First-principles data

As measured, MnO2 (I4/m) has a volume of 11.43 Å³/atom (diffraction). We ran r²SCAN on MnO2 (manganese dioxide) [No. 87] and found that its volume per atom is 11 Å³ per atom.

We ran r2SCAN+rVV10 on K2ReCl2F4 [P-1] and found that its density is 3.92 g cm⁻³, its energy relative to the most stable decomposition products is 29 meV/atom and its E_coh per atom is 4.16 eV atom⁻¹.

We ran r2SCAN+rVV10 on TaNb2Te5 [Pnma] and found that its total magnetic moment per atom is 0.0 μB per atom.

When KSnAs [No. 186] is calculated with r2SCAN+rVV10, the bulk modulus K is 31 GPa.